DFT results

With DFT-PBEsol, we obtain for triclinic CaGe2O5 (-1% (100) biaxial strain) a volume of 11.2 Å^3/atom. Experiment gives unstrained CaGe2O5 (P-1) a volume of 11.35 Å³/atom (diffraction).
Calculations on MoPt2-type WPt2 (at a pressure of 12 GPa) with DFT-HSE06 (remark: without LO-TO splitting) yield a highest phonon wavenumber at q = 0 (without LO–TO splitting) of 208 cm⁻¹.
Calculations on SnGe2 [C2/m] with vdW-DF-cx yield a DOS within ~0.4 eV of E_F of 0.110 states/eV per atom.
With DFT-PBEsol, we obtain for Zr2VZn [P4/mmm] (remark: doubtful) a 300 K lattice-scattering resistivity in the basal plane of 59.02 μΩ·cm, a c-axis electron-phonon resistivity at 300 K of 86.65 μΩ·cm, an electron-phonon mass enhancement parameter λ of 1.164 and an electron MFP at 300 K of 1.468 nm.
Calculations on HfNb5Pd2 [Immm] (+2% biaxial strain in the (100) plane) with DFT-r2SCAN yield a longest Pd bond length in the first coordination shell of 3.189 angstrom and a perpendicular strain ε_⊥ along the (100) normal of -3.060 %.
Calculations on PdNiSn4 [P4/mmm] with DFT-HSE06 (remark: without LO-TO splitting) yield a highest phonon wavenumber at q = 0 (without LO–TO splitting) of 175 cm⁻¹.
Calculations on RbGeH3 [R3m] (fixed CsGeH3 cell) with DFT-PBEsol yield a lowest optical phonon frequency at Γ (imaginary shown as negative) of 42.87 cm⁻¹.
Calculations on Y2CoPtC [P4/mmm] with PBEsol+DMFT yield a largest persistent d-electron local moment in the paramagnet of 0.240 Bohr magnetons, an instantaneous d-shell moment (maximum over sites) of 1.488 Bohr magnetons and a quasiparticle mass renormalisation of 1.232.
With DFT-HSE06, we obtain for Ti2CuAl [Amm2] a DOS within ~0.2 eV of E_F of 0.719 states/eV per atom and an average Fermi velocity of 3.206 10⁵ m/s.
Calculations on CoAl4 [I4/mmm] with MS-B86bl yield a DOS within ~0.2 eV of E_F of 0.402 states/eV per atom.
Calculations on LuGaSe2 [R-3m] with WC yield an enthalpy of formation of -1.26 eV atom⁻¹.
With AFQMC, we obtain for MgGeO3 [P21/m] a cohesive energy of 5.121 eV atom⁻¹.
Calculations on LaYV2O8 [I-4m2] with LC-ωPBE (remark: doubtful: it includes the strain energy of another functional's geometry) yield an energy of mixing ΔE_mix (reference states: YVO4 and LaVO4, both in space group I41/amd) of 18.29 meV atom⁻¹.
With PET-OMat-S (machine-learned potential), we obtain for MoRh3Ga2 [P4/mmm] (remark: without LO-TO splitting) a highest phonon wavenumber at q = 0 (without LO–TO splitting) of 230 cm⁻¹.
With PET-OMat-S (machine-learned potential), we obtain for Mg6Ga3SiGe2 [C2] a Hill shear modulus of 20.89 GPa, a Young's modulus (Voigt–Reuss–Hill average) of 55.22 GPa, a largest normal-mode wavenumber at the simulation cell's Brillouin-zone center of 299.3 cm⁻¹, an energy of mixing ΔE_mix (reference states: Mg2GaSi and Mg2GaGe, both in space group Amm2) of 0.845 meV atom⁻¹, an isotropic Poisson ratio (VRH) of 0.322 and a longitudinal sound velocity v_l (polycrystalline) of 4.661 km s⁻¹.
With DFT-r2SCAN, we obtain for In6NP4As [P3m1] (at a pressure of 2 GPa) a lattice constant a of 4.060 angstrom, a c-axis lattice parameter of 19.99 angstrom, a density ρ of 5.248 g/cm^3, a mean nearest-neighbour distance of 2.448 angstrom, a shortest In–X distance (X in the first shell) of 2.163 angstrom and a longest In bond length in the first coordination shell of 2.614 angstrom.